ZrLi2Na2O4 in C2/m, no. 12, neutral interstitial lithium (Li_i), supercell of 27 atoms
functional: HSE06
calculated widest gap near the Fermi level: 3.752 eV
calculated gap between filled and empty levels: 0.427 eV
net spin moment of the cell: 1 μB
largest spin moment on one atom: 0.046 μB

4H-tin(IV) sulfide, beryllium incorporated on the tin sublattice (Be_Sn), site fraction 1/8
functional: r2SCAN+rVV10
calculated widest gap near the Fermi level: 1.382 eV
calculated gap between filled and empty levels: 1.382 eV
measured: undoped SnS2 (4-layer polytype, P63mc): band gap = 2.22 eV (optical absorption)